Task: estimate the MACE-MPA-0 (machine-learned potential) result for Cu3 Mn2 Zr1 (P4/mmm).
Answer: mean atomic volume 15 Å³/atom

Q: What does DFT (r2SCAN) give for Al3 Fe1 Ru4 (P4/mmm) (-2.25% uniaxial strain along [001], other dimensions held)?
A: The DOS within ~0.4 eV of E_F is 0.610 states/eV per atom, the maximum atom-resolved spin moment is 2.768 Bohr magnetons, the E_strain is 8.569 meV atom⁻¹ and the σ (uniaxial, tension positive) is -8.966 GPa.

Task: estimate the TM result for CeGa (Cmcm).
Answer: DOS within ~0.2 eV of E_F 2.013 states/eV per atom, average Fermi velocity 0.990 10⁵ m/s, spin polarization near E_F 66.81 % and maximum atom-resolved spin moment 0.790 Bohr magnetons

Q: What does DFT-PBEsol give for Sr4BaS5 (I4/m)?
A: The computed band gap E_g is 2.2 eV.

Q: What does HSE06+D3(BJ) give for V2Pt3S4Se6 (P3m1)?
A: The net magnetic moment μ is 0.1 μB/atom.

Q: What does hybrid DFT (HSE06) give for Al1 Co2 Ga2 (P-3m1)?
A: The DOS within ~0.2 eV of E_F is 0.552 states/eV per atom, the VRH shear modulus G is 74.15 GPa, the VRH Young's modulus is 192.2 GPa, the single-crystal elastic constant C11 is 260.4 GPa, the single-crystal elastic constant C12 is 113.0 GPa and the single-crystal elastic constant C13 is 82.91 GPa.

Task: estimate the PBEsol+DMFT result for Fe3 Se4 (Fd-3m) (remark: not the ground state).
Answer: largest paramagnetic-state d-shell local moment at long times 2.690 Bohr magnetons and largest instantaneous d-shell moment m_inst 2.919 Bohr magnetons

Measurements on InN (P63mc) find a volume of 15.39 Å³/atom (diffraction).
Task: estimate the B3LYP result for wurtzite InN (P63mc).
Answer: mean atomic volume 16 Å³/atom

Q: What does r2SCAN-L give for B1 Ta2 (I4/mcm) (+3% uniaxial strain along [100], other dimensions held)?
A: The DOS within ~0.2 eV of E_F is 0.469 states/eV per atom.

Task: estimate the hybrid DFT (HSE06) result for Mg1 Na2 Sn1 Te4 (I-4) (remark: doubtful: it relaxed to a cell whose proportions differ from the given one's by over 8%).
Answer: mean atomic volume 38 Å³/atom

Q: What does HSE12s give for Ag1 Au1 Cu2 (P4/mmm)?
A: The bulk modulus B is 112 GPa.

Q: What does DFT-PBEsol give for Pb4 Se4 Te1 Zn1 (I4mm)?
A: The E_f is -0.4 eV/atom.

Task: estimate the HISS result for S2 Se2 Sn1 Ti1 (Cm) (-2.4% uniaxial strain along [010]).
Answer: DOS within ~0.2 eV of E_F 0.117 states/eV per atom

Task: estimate the hybrid DFT (HSE06) result for LaCO (C2/m).
Answer: computed band gap E_g 4.4 eV

Q: What does HISS give for O4 Pt1 Se1 (Cmcm) (remark: doubtful)?
A: The hole effective mass (harmonic mean over directions) is 1.794 mₑ.

Q: What does DFT-PBEsol give for SrOsF6 (R-3m) (on the lattice of BaOsF6)?
A: The net magnetic moment μ is 0.2 μB/atom.